DFT results

LiAgIn2Se4 [Fmm2] / SevenNet-0 (machine-learned potential) / V/N: 27.9 Å³ per atom
Ni5GaP [P4/mmm] / r2SCAN+rVV10 / V/N: 11.1 Å³ per atom
EuAuP [I-4m2] / DFT (PBEsol) / V/N: 21.3 Å³ per atom; vs measured: EuAuP (P63/mmc): volume = 22.17 Å³/atom (diffraction)
SnSe2 [R-3m] / r2SCAN+rVV10 / V/N: 26.6 Å³ per atom; vs measured: SnSe2 (P-3m1): volume = 25.74 Å³/atom (diffraction)